First-principles data

crystal  space group  functional  atomic volume [Å³/atom]  measured
plumbous iodide  No. 64  PBE  50.5  PbI2 (R-3m): volume 41.84 Å³/atom (diffraction)